Q: What does DFT-r2SCAN give for Mn₂CuZn(103) surface (P4mm, #99)?
A: The surface formation energy is 1.69 J/m^2.

Task: estimate the DFT-r2SCAN result for ThFe₂GeSi (I4mm, #107).
Answer: site magnetic moment (max.) 2.46 Bohr magnetons, μ_0M_s 0.00 T, unsigned degree of spin polarisation at EF 0.00 % and ferromagnetic stabilization energy relative to the lowest competing magnetic order -28.2 meV per magnetic atom

Q: What does DFT-r2SCAN give for Be₄BP (Pnma, #62)?
A: The crystallographic density Dx is 2.19 g/cm3, the E_hull (compound itself excluded from the hull) is 100 meV per atom, the cohesive energy (E_coh) is 4.21 eV per atom and the DOS at EF is 0.06 per eV per atom.

Q: What does DFT-r2SCAN give for ErMnSi (P4/nmm, #129)?
A: The spin-spiral stabilization energy relative to the most stable collinear configuration is 0.0 meV per magnetic atom, the spin rotation per unit length along the spiral propagation direction is 0 ° per nm and the angle away from parallel or antiparallel alignment for the spiral's nearest rotating spins is 0.00 °.

Q: What does DFT-r2SCAN give for CaAl₂C₂(01-11) surface (P-3m1, #164)?
A: The surface formation energy is 1.29 J/m^2.

Q: What does DFT-r2SCAN give for InTaO (P4/nmm, #129)?
A: The crystallographic density Dx is 11.11 g/cm3, the E_hull (compound itself excluded from the hull) is 406 meV per atom, the cohesive energy (E_coh) is 5.45 eV per atom and the DOS at EF is 0.37 per eV per atom.

Q: What does r2SCAN+U+rVV10 give for MgFe₂Si₄O₁₂ (P-1, #2)?
A: The K0 is 72 GPa.

Task: estimate the AFQMC on cohesion (with the RPA's size correction) result for Be4AlO4N (P3m1).
Answer: AFQMC atomization energy per atom 6.02 eV per atom and fraction of the cohesive energy due to electron correlation 26 %

Task: estimate the r2SCAN+U result for Sc₂V₃O₆ (Pnma, #62).
Answer: formation energy per atom -2.89 eV per atom

Q: What does r2SCAN+rVV10 give for B1 thorium monoantimonide?
A: The K0 is 87 GPa.
Experiment gives ThSb (Fm-3m) a bulk modulus of 84 GPa (high-pressure X-ray diffraction).

Q: What does DFT-r2SCAN give for NaTaNb2N4 (Pmma)?
A: The crystallographic density Dx is 8.71 g/cm3, the E_hull (compound itself excluded from the hull) is 31 meV per atom, the cohesive energy (E_coh) is 6.33 eV per atom and the DOS at EF is 0.06 per eV per atom.

Q: What does DFT-HSE06 give for Mg₆CoFe₁₆CrO₃₁N (P1, #1)?
A: The calculated minimum direct band gap is 2.16 eV.

Task: estimate the DFT-r2SCAN result for beta-niobium subnitride.
Answer: formation energy per atom -1.05 eV per atom
Experiment gives Nb2N (P-31m) a formation enthalpy of -255.6 kJ/mol (298.15 K, combustion bomb calorimetry).

Task: estimate the r2SCAN+U result for BiFe₂SbO₆ (R3, #146).
Answer: site magnetic moment (max.) 3.92 Bohr magnetons, μ_0M_s 0.00 T and ferromagnetic stabilization energy relative to the lowest competing magnetic order -204 meV per magnetic atom

Task: estimate the DFT-r2SCAN result for Cu₂Ti₂O₅ (Cm, #8).
Answer: formation energy per atom -2.29 eV per atom

Q: What does DFT-r2SCAN give for WMo2N6 (P-1)?
A: The formation energy per atom is -0.36 eV per atom.